DFT results

Na2PtBi (P63/mmc) / DFT-r2SCAN / volume: 25.2 Å³/atom
Eu2VO4 (I4/mmm) / DFT-PBE / volume: 13.0 Å³/atom; vs expt.: volume = 13.06 Å³/atom (diffraction)
HgMgBaAs2 (I-4m2, no. 119) / r2SCAN+rVV10 / volume: 25.6 Å³/atom
CrLa2O4 (I4/mmm, no. 139) / r2SCAN+U / volume: 14.7 Å³/atom
MgV3B2O12C2 (P-1, no. 2) / DFT-r2SCAN / volume: 9.2 Å³/atom
PrRu4Si2 (Cmmm), no spin / DFT-PBE / volume: 19.3 Å³/atom
IrDySb (Pnma, no. 62) / DFT-PBE / volume: 21.4 Å³/atom
SnZr5Sb3 (Amm2, no. 38) / DFT-r2SCAN / volume: 22.3 Å³/atom
TiVCl6 (R-3) / r2SCAN+U / volume: 22.2 Å³/atom
MnAs (P63/mmc, no. 194) / r2SCAN+U / volume: 18.8 Å³/atom; vs expt.: MnAs (Pnma): volume = 16.73 Å³/atom (diffraction)
Co3Re3W2B4 (Pm, no. 6) / DFT-r2SCAN / volume: 10.5 Å³/atom
HfIrB (Pnma) / DFT-r2SCAN / volume: 13.4 Å³/atom
FeCaO2Cl (C2/m, no. 12) / DFT-r2SCAN / volume: 16.2 Å³/atom; vs expt.: volume = 16.21 Å³/atom (diffraction)
LiMnPO5 (C2) / r2SCAN+U / volume: 10.7 Å³/atom
Fe2Co2Cs4O9 (P-3, no. 147) / r2SCAN+rVV10 / volume: 20.6 Å³/atom
FeCo3O4 (I222, no. 23) / r2SCAN+U / volume: 12.0 Å³/atom
AcNaF4 (P3, no. 143) / DFT-r2SCAN / volume: 14.9 Å³/atom
HfNI (Pmmn, no. 59) / r2SCAN+rVV10 / volume: 23.7 Å³/atom
chalcopyrite MgSiP2 / r2SCANh / volume: 20.8 Å³/atom; vs expt.: volume = 20.65 Å³/atom (diffraction)
Bi2PtK2 (P21/c, no. 14) / r2SCAN+rVV10 / volume: 30.0 Å³/atom
Au4Ca3 (R-3, no. 148) / DFT-r2SCAN / volume: 23.2 Å³/atom
Y2LaGe6 (P-4m2, no. 115) / DFT-r2SCAN / volume: 22.2 Å³/atom
ThSbS (P4/nmm) / DFT-r2SCAN / volume: 25.2 Å³/atom
Zr2Cu7 (C2/m) / DFT-r2SCAN / volume: 13.8 Å³/atom